Simulation summary

C6H2Br2N2O (P212121), at 3 GPa / HSE12s / theoretical lowest direct band-gap energy E<sub>dir</sub> 2.545 eV / hole conductivity effective mass (directional harmonic mean) 4.574 m_e
ordered MgBeS<sub>1.5</sub>Te<sub>0.5</sub> (Pmmm, #47) / HSE06 / D(E) averaged from about 0.2 eV below to about 0.2 eV above E<sub>F</sub> 0.068 states/eV per atom
TaMnPd<sub>6</sub> (P4/mmm, #123) / r2SCAN / E<sub>form</sub> -0.49 eV per atom
orthorhombic SiSe2 (Ibam), +3% biaxial strain in the (001) plane, other dimensions held / MACE-MPA-0+D3(BJ) (machine-learned potential) (remark: without LO-TO splitting) / ω<sub>max</sub>(Γ) 454 1/cm [experiment: unstrained SiSe2 (bulk chain structure of edge-sharing tetrahedra, Ibam): highest zone-centre phonon 515 cm⁻¹ (Raman)]
CuIrI<sub>6</sub> (C2/m, #12) / PBEsol+DMFT / max. long-lived d moment (PM state) 0.004 μ_B / maximum instantaneous local moment of a d shell 0.171 μ_B / mass enhancement m*/m 1.000
ordered Ta<sub>1.5</sub>Nb<sub>1.5</sub>In (I4mm, #107) / PBEsol / elastic constant C<sub>33</sub> 204.5 GPa / elastic constant C<sub>44</sub> 86.28 GPa / Poisson's ratio (Hill) 0.308 / isotropic aggregate V<sub>P</sub> 4.661 km/s / transverse sound velocity v<sub>t</sub> of the polycrystalline aggregate 2.453 km/s / Debye temperature from elastic constants 309.6 K
CdSiP2 (I-42d), -1.5% biaxial strain in the (001) plane / PBEsol / cell volume per atom 20.7 Å³ per atom
copper(I) ferrite (CuFeO<sub>2</sub>) (P6<sub>3</sub>/mmc, #194), up-up-down-down antiferromagnetic order / MN15-L / net magnetization 0.00 μ_B/atom [experiment: CuFeO2 (delafossite, rhombohedral, R-3m): saturation moment per atom 1.25 μB (powder, in a saturating field, 8 K, pulsed-field magnetization)]
ordered In<sub>0.1</sub>Ga<sub>0.1</sub>Al<sub>0.8</sub>As<sub>0.4</sub>P<sub>0.6</sub> (Pm, #6), biaxially strained by -1.5% in the (001) plane / HSE06 / lattice parameter a 6.750 angstrom / cell parameter along the b axis 3.892 angstrom / lattice constant c 16.43 angstrom / theoretical density 3.442 g/cm^3 / avg. NN distance r<sub>NN</sub> 2.379 angstrom / shortest Al–neighbor distance in the first coordination shell 2.349 angstrom
carbon bisulfide (CS<sub>2</sub>) (P6<sub>3</sub>/mmc, #194), at 1.5 GPa / r²SCAN-L / D(E) averaged from about 0.2 eV below to about 0.2 eV above E<sub>F</sub> 0.599 states/eV per atom
Sr2BiI (R-3m) / r2SCAN / effective mass of electrons 0.39 m_e
AuAgGe<sub>4</sub>P<sub>4</sub> (P2/c, #13) / PET-OMat-S (machine-learned potential) / K<sub>0</sub> 58 GPa